| compound | symmetry | case | functional | result | experiment |
|---|---|---|---|---|---|
| Sn2ZrCa3O9 | Cmmm, orthorhombic | - | r2SCAN | energy of formation -2.74 eV/atom | - |
| NiMnP | P-62m, hexagonal | - | LDA | density of states within about 0.2 eV of the Fermi level 0.672 states/eV per atom; spin polarisation near the Fermi level -49.44 %; largest spin moment on one atom 2.629 μB | - |
| WNbS2Se2 | Cm, monoclinic | - | rev-vdW-DF2 | energy of formation -0.90 eV/atom | - |
| layered Cs3Sb2I9 | - | +0.8% equibiaxial strain in (0001) | PBE | mean electronic relative permittivity 5.068; long-wavelength refractive index (mean over directions) 2.251 | - |
| CaF2 | P42/mnm, tetragonal | - | PBE | lowest optical phonon at the zone centre (negative if imaginary) 58.55 cm⁻¹; mean electronic relative permittivity 2.075; long-wavelength refractive index (mean over directions) 1.441; birefringence (extraordinary less ordinary index) 0.035 | CaF2 (Fm-3m): refractive index = 1.434 (at 589 nm), size of the birefringence = 0.0025 (evaporated film, from columnar microstructure, optic axis normal to film); CaF2 (fluorite, Fm-3m): electronic permittivity = 2.045 |
| PbLaLiP2 | Pmmm, orthorhombic | -2.25% equibiaxial strain in (001) | PET-OMat-S (machine-learned potential) | energy relative to the unstrained cell 9.930 meV/atom; mean in-plane stress, positive in tension -3.234 GPa | - |
| BiAlSc2O6 | R3, rhombohedral | - | MACE-MPA-0 (machine-learned potential) | shear modulus (Hill average) 60.90 GPa; Young's modulus (Hill average) 161.5 GPa; elastic constant C11 259.6 GPa; elastic constant C12 131.8 GPa; elastic constant C13 101.6 GPa; elastic constant C33 217.4 GPa | - |
| Ge3Si | C2/m | +3% uniaxial strain along [001], other dimensions held | Tersoff (force field) | lowest optical phonon at the zone centre (negative if imaginary) 110.8 cm⁻¹ | - |